Computed values

Q: What does HSE06 give for LiTiReO6 [P312]?
A: The calculated band gap E_g is 3.42 eV.

Task: estimate the r2SCAN result for Ca1 Cr1 O5 Si1 [C2/c].
Answer: calculated band gap E_g 0.00 eV

Task: estimate the an optimally tuned hybrid with PBEsol's permittivity result for S3 Tb2 [R3̄c] (permittivity: PBEsol) (remark: 4f levels left out).
Answer: calculated band gap E_g 3.84 eV

Q: What does r2SCAN+rVV10 give for Ba1 Br6 Th1 [C2/m]?
A: The calculated band gap E_g is 3.50 eV.

Q: What does HSE06 give for BaAgAs [P-6m2]?
A: The calculated band gap E_g is 0.26 eV.

Q: What does r2SCAN+U+rVV10 give for Cl6 Mo1 Ru1 [R32]?
A: The calculated band gap E_g is 0.00 eV.

Q: What does HSE06 give for HfNbI5 [P-1]?
A: The calculated band gap E_g is 1.64 eV.

In the lab, Ge1 Li2 O3 (Cmc21) shows an optical gap of 6.0 eV.
Q: What does HSE06 give for Ge1 Li2 O3 [Cmc2₁]?
A: The calculated band gap E_g is 5.71 eV.

Q: What does HSE06 give for Li1 N2 Nb1 [P2/c]?
A: The calculated band gap E_g is 1.95 eV.

Task: estimate the HSE06 result for NaSbF6 [R-3].
Answer: calculated band gap E_g 7.79 eV

Q: What does G0W0 with spin-orbit coupling give for Lu1 Na1 O2 [I4₁/amd]?
A: The calculated band gap E_g is 6.44 eV.

Experimentally, Cl3 Cs1 Cu2 (Cmcm) has an optical gap of 4.33 eV (film, 90 K, optical absorption).
Task: estimate the HSE06 result for Cl3 Cs1 Cu2 [Cmcm].
Answer: calculated band gap E_g 3.43 eV

Task: estimate the DD-r2SCANH with spin-orbit coupling result for LiPbOCl [C2/m].
Answer: calculated band gap E_g 4.49 eV

Task: estimate the HSE06 result for Be2 N2 Zn1 [P4₂/nmc].
Answer: calculated band gap E_g 4.22 eV

Q: What does HSE06 give for K1 S3 Sb1 [Amm2]?
A: The calculated band gap E_g is 0.96 eV.

Q: What does DD-r2SCANH with spin-orbit coupling give for Ac2 F4 Se1 [R3̄m]?
A: The calculated band gap E_g is 5.70 eV.